First-principles data

When B1 CdO (+0.8% biaxial strain in the (001) plane) is calculated with HISS, the atomic volume is 12.9 Å³/atom. Experiment gives unstrained CdO (Fm-3m) a volume of 12.94 Å³/atom (diffraction).